DFT results

Ag-Cu-Ni-Sn compound Ag4CuNiSn2 in Pm, monoclinic, -3.6% biaxial strain in the (001) plane, other dimensions held by MACE-MPA-0 (machine-learned potential) => energy relative to the unstrained cell 31.08 meV/atom, mean in-plane stress, positive in tension -8.840 GPa
Pt2PbSi (platinum lead silicide) in Pmc2_1, orthorhombic by PET-MAD-S 1.6 (machine-learned potential) => formation energy -0.40 eV per atom
YSc2In2N5 (yttrium scandium indium nitride) in Imm2, orthorhombic by DFT (PBEsol) (remark: doubtful) => hole mass (harmonic mean over directions) 0.461 m_e
CdNiFe4O8 (cadmium nickel iron oxide) in R3m, rhombohedral, on the lattice of MgNiFe4O8 by DFT (PBEsol) (remark: doubtful: the cells may be in different spin or electronic states, so their differences needn't come from the stated change) => magnetic moment 0.43 μB per atom
B2 In1 N2 Sb1 in Cm, monoclinic, at 6 GPa by DFT (PBE) (remark: doubtful: the gap is so narrow that the bands may be crossed or inverted) => theoretical band gap 0.04 eV
Al2AsSb in R3m by DFT (PBE) => volume 26.8 Å³ per atom
MgZnO2 (magnesium zinc oxide) in P4/mmm, tetragonal, +0.75% biaxial strain in the (001) plane by DFT (LDA) => theoretical band gap 1.51 eV; vs observed: Mg0.5Zn0.5O (alloy): band gap = 4.5 eV (film)
Cd1 Se3 Te1 Zn3 in Cm, monoclinic, -1.2% uniaxial strain along [010] by MACE-MPA-0 (machine-learned potential) => energy relative to the unstrained cell 0.610 meV/atom, uniaxial stress, positive in tension -0.611 GPa
TaNb3O8 (tantalum niobium oxide) in C2/m, monoclinic, +1% uniaxial strain along [100] by DFT (PBE) => lattice constant a 10.04 Å, lattice constant b 5.819 Å, lattice constant c 4.933 Å, density 6.774 g/cm³, mean distance to the nearest neighbour 2.031 Å, shortest distance from O to its first shell of neighbours 2.020 Å
As1 In3 Sb2 in Cm, monoclinic, P1 order with 50% unlike pairs by DFT (PBE) => energy relative to the Imm2 order 4.554 meV/atom
Ge1 Si1 in Imm2, orthorhombic by DFT (PBEsol) => theoretical band gap 0.36 eV; vs observed: Si0.5Ge0.5 (alloy, amorphous): optical gap = 1.45 eV (film, hydrogenated a-Si,Ge:H, about 50 at.% Ge, glow discharge, Tauc plot)
O10 Si3 Zr2 in C2, monoclinic by MACE-MPA-0 (machine-learned potential) => volume 28.1 Å³ per atom
ZrTe2 (zirconium telluride), nanosheet by SevenNet-l3i5 (machine-learned potential) => formation energy -0.88 eV per atom
S1 Se1 Ti1, nanosheet, on the lattice of MoSSe by DFT (PBEsol) => work function 5.67 eV
LuScTa2O8 (lutetium scandium tantalum oxide) in P2, monoclinic by DFT (r2SCAN) => volume 12.1 Å³ per atom
CLYC (Cs2LiYCl6), -1% uniaxial strain along [110] by hybrid DFT (HSE06) => theoretical smallest direct gap 6.350 eV; vs observed: unstrained Cs2LiYCl6 (Fm-3m): band gap = 7.5 eV (estimate from optical spectroscopy)